- Ba3RuSb2O6 in P-3m1: DFT-HSE06 computed energy band gap 0.00 eV
- Ag$_{2}$HgGeTe$_{2}$S$_{2}$ in C2: vdW-DF3-opt2 computed energy band gap 0.00 eV
- MnGeN$_{2}$ in P6$_{3}$/mmc: HISS computed energy band gap 0.00 eV; vs experimental value: MnGeN2 (Pna21): band gap 2.5 eV (powder, diffuse reflectance)
- SnGe$_{2}$SeTe$_{2}$ in Cm: HSE06@PBE computed energy band gap 0.62 eV
- Pt$_{4}$Se$_{7}$Te in P3m1: optB88-vdW computed energy band gap 0.00 eV
- FePd2Se2 in Ibam: DFT-HSE06 computed energy band gap 0.00 eV
- Co$_{3}$Ni$_{3}$Ru$_{2}$ in Pmmm: DFT-PBEsol computed energy band gap 0.00 eV
- Ga$_{5}$Al$_{3}$P$_{8}$ in Amm2: SOGGA computed energy band gap 1.36 eV